Simulation summary

Task: estimate the r2SCAN result for Al4Fe3Mn2 in C2/m, #12.
Answer: B0 110 GPa

Q: What does r2SCAN+rVV10 give for NbCd15Hg8Se16S8 in P1, #1?
A: The B0 is 55 GPa.

Q: What does r2SCAN give for Mg15AgSi16O48 in Cmm2, #35?
A: The B0 is 221 GPa.

Task: estimate the r2SCAN result for double perovskite WMgGdNaO6.
Answer: B0 139 GPa

Task: estimate the r2SCAN result for GaCo2YC in Cmcm, #63.
Answer: B0 140 GPa

Q: What does r2SCAN give for Sc2In2S in R-3m?
A: The B0 is 68 GPa.

Q: What does r2SCAN give for SnNiP in Pbca, #61?
A: The B0 is 114 GPa.

Task: estimate the r2SCAN result for Cu2SiTeS2 in Cmc21, #36.
Answer: B0 74 GPa

Q: What does r2SCAN+rVV10 give for SnCdCu2Te3S in Cm, #8?
A: The B0 is 56 GPa.

Task: estimate the r2SCAN+rVV10 result for MoCd11As24 in P2.
Answer: B0 48 GPa

Q: What does r2SCAN give for CuIrZr2 in Pmc21, #26?
A: The B0 is 154 GPa.

Q: What does r2SCAN+U give for Mn8BaO16 in P2/c, #13?
A: The B0 is 140 GPa.

Task: estimate the r2SCAN+rVV10 result for AlNbB4 in P6/mmm, #191.
Answer: B0 237 GPa

Task: estimate the r2SCAN result for AlTa4Ge in I422, #97.
Answer: B0 204 GPa

Task: estimate the r2SCAN result for BiGdSrBaO6 in P-1, #2.
Answer: B0 125 GPa

Q: What does r2SCAN give for Ti5Si4 in Pnma, #62?
A: The B0 is 150 GPa.

Q: What does r2SCAN+rVV10 give for Ca3TeO6 in R-3?
A: The B0 is 115 GPa.

Task: estimate the r2SCAN+rVV10 result for Ag2GeTe2S in Cmc21, #36.
Answer: B0 49 GPa

Q: What does r2SCAN+U give for CrCu16Ca15O32 in C2/m, #12?
A: The B0 is 128 GPa.

Q: What does r2SCAN give for Hf5MnZn4 in P4/mmm?
A: The B0 is 133 GPa.

Q: What does r2SCAN+rVV10 give for Sn6CuSr2 in Amm2, #38?
A: The B0 is 47 GPa.

Task: estimate the r2SCAN result for MgTe2O5 in Pbcn, #60.
Answer: B0 65 GPa

Q: What does r2SCAN give for HfB in R-3m, #166?
A: The B0 is 179 GPa.

Q: What does r2SCAN give for orthorhombic ZnGeN2?
A: The B0 is 186 GPa.

Task: estimate the r2SCAN result for Ir3MnY2 in P63/mmc, #194.
Answer: B0 168 GPa

Q: What does r2SCAN+rVV10 give for La10Te19 in P42/n, #86?
A: The B0 is 56 GPa.

Task: estimate the r2SCAN result for Ir3Co in P4/mmm, #123.
Answer: B0 321 GPa

Task: estimate the r2SCAN result for IrLaAs in I41md, #109.
Answer: B0 125 GPa

Task: estimate the r2SCAN result for VO5As in P21/c, #14.
Answer: B0 46 GPa

Q: What does r2SCAN+U+rVV10 give for PtLa4O8 in C2/m, #12?
A: The B0 is 128 GPa.

Q: What does r2SCAN+rVV10 give for orthorhombic Sb2Se3 in Pnma, #62?
A: The B0 is 27 GPa.
Measurements on it find a bulk modulus of 30 GPa (powder, pressure-volume equation of state).

Task: estimate the r2SCAN+rVV10 result for SnAlSrH in P3m1, #156.
Answer: B0 46 GPa